Calculated properties

Q: What does DFT-r2SCAN give for the (103) surface of HgZn7Sn8As16 (I-4) (remark: may be polar)?
A: The E_surf is 0.74 J/m².

Q: What does DFT-r2SCAN give for Ba3Al2Si3 (Cmcm)?
A: The G is 24 GPa and the Young modulus is 58 GPa.

Q: What does DFT-r2SCAN give for Ni6PtSb (Fm-3m)?
A: The net magnetization is 0.46 μB/atom.

Q: What does DFT-r2SCAN give for O in an interstitial position in Zr7Pt10 (Cmce)?
A: The O–host binding energy for a single guest atom is 2.63 eV, the lattice volume expansion due to a single oxygen interstitial is 7.0 Å^3 and the change in total cell magnetisation on addition of one oxygen atom is 0.00 μB.

Q: What does r2SCAN+U give for BaTi4O6 (P4/mmm)?
A: The G is 98 GPa and the Young modulus is 248 GPa.

Task: estimate the HSE06+D3 result for Sc2Te5O13 (P-1).
Answer: formation energy -1.73 eV/atom

Q: What does mBJ give for Ba3La2Ti2Nb2O15 (P-3m1)?
A: The calculated Tran–Blaha modified Becke–Johnson (TB-mBJ) electronic band gap is 3.23 eV.

Q: What does r2SCAN+rVV10 give for CsCu2VSe4(010) (Ama2)?
A: The VBM depth below vacuum is 4.02 eV.

Task: estimate the HSEsol result for AgAlS2 (P3m1).
Answer: net magnetization 0.00 μB/atom

Task: estimate the DFT-HSE06 result for Ag12HgS6 (R-3).
Answer: calculated Eg^dir 1.59 eV

Task: estimate the DFT-r2SCAN result for La7ScTi8Sb8O48 (P312).
Answer: net magnetization 0.00 μB/atom

Q: What does r2SCAN+rVV10 give for a neutral Te vacancy in Ag2GeTeS2 (Imm2) (Te-rich)?
A: The formation enthalpy is 1.96 eV.

Task: estimate the r2SCAN+rVV10 result for SnIr2O6 (P-31m).
Answer: cell volume per atom 11.1 Å³ per atom

Q: What does r2SCAN+rVV10 give for a neutral Te vacancy in LiCuInGaTe4 (I-4) (Te-rich)?
A: The formation enthalpy is 2.37 eV.

Task: estimate the DFT-HSE06 result for La15Mo8SbO48 (Cm).
Answer: formation energy -2.85 eV/atom

Task: estimate the DFT-r2SCAN result for SrCu3Se3 (R-3).
Answer: calculated energy band gap 0.00 eV

Q: What does DFT-r2SCAN give for a neutral O vacancy in NaNdTiO4 (P-421m) (remark: 4f moments left out)?
A: The M_tot(with vacancy) − M_tot(pristine) is 0.00 μB.

Q: What does r2SCAN+rVV10 give for TlHP2O7(001) (P2_1/c)?
A: The E_surf is 0.57 J/m².

Task: estimate the r2SCAN+rVV10 result for RaTaO2N(211) (P4/mmm) (remark: may be polar).
Answer: E_surf 2.08 J/m²

Q: What does the study of adsorption in HSE06 (starting from r2SCAN+rVV10's structures) give for zinc-blende CdTe(110) (F-43m)?
A: The energy of adsorption of CO from the Heyd–Scuseria–Ernzerhof (HSE06) functional is -0.12 eV.

Q: What does DFT-r2SCAN give for Ag2HgO2 (P4_32_12)?
A: The formation energy is -0.27 eV/atom.

Task: estimate the DFT-r2SCAN result for Sc3In2Ga (P4/mmm).
Answer: formation energy -0.58 eV/atom

Task: estimate the BEEF-vdW, on RPBE's structures result for the (10-10) surface of AlTi4N3 (P63/mmc).
Answer: energy of adsorption Ead of oxygen at the BEEF-vdW level -2.62 eV

Q: What does r2SCAN+rVV10 give for SrMgF4 (Cmc21)?
A: The mass per unit volume is 3.98 g/cc, the decomposition energy (negative if stable) is 16 meV/atom and the E_coh is 5.28 eV/atom.
Measurements on SrMgF4 (Cmcm) find a density of 3.9 g/cm³ (X-ray density, X-ray powder diffraction).

Task: estimate the DFT-r2SCAN result for Ba3LaO4 (C2/m).
Answer: crystal elongation from the Wulff construction 1.02, ECS flatness 1.09, Wulff area fraction of the main facet family 27 %, area-averaged γ of the equilibrium crystal shape (ECS) 0.432 J/m², formation energy at a particle size of 5 nm -2.788 eV/atom and Wadell sphericity of the Wulff polyhedron 0.90

Q: What does DFT-r2SCAN give for a neutral N vacancy in HfMoN2 (Pnma) (N-rich)?
A: The formation enthalpy is 2.42 eV.

Task: estimate the DFT-r2SCAN result for Hf4GaC2(130) (Cmcm) (remark: on (130), O next to Hf, H to C).
Answer: H2O dissociated-state energy with the fragments next to each other (r2SCAN meta-GGA) -2.79 eV

Q: What does DFT-r2SCAN give for Co2PdSe4(100) (Fd-3m)?
A: The Ead (intact H2, r2SCAN) is -0.29 eV.

Q: What does DFT-r2SCAN give for Hf6Zr3O(100) (Cmc2_1)?
A: The E_surf is 1.99 J/m².

Q: What does DFT-r2SCAN give for Nb (Pm-3m) (no spin)?
A: The cell volume per atom is 18.2 Å³ per atom.
As measured, Nb (Im-3m) has a volume of 18.07 Å³/atom (diffraction).

Q: What does DFT-r2SCAN give for ZrTaCN (P4/mmm)?
A: The mass per unit volume is 10.68 g/cc, the decomposition energy (negative if stable) is 88 meV/atom, the E_coh is 7.72 eV/atom and the electronic density of states at the Fermi level N(EF) is 0.32 per eV per atom.

Task: estimate the r2SCAN+D4 result for GeAsSe (Pnna).
Answer: G 16 GPa and Young modulus 40 GPa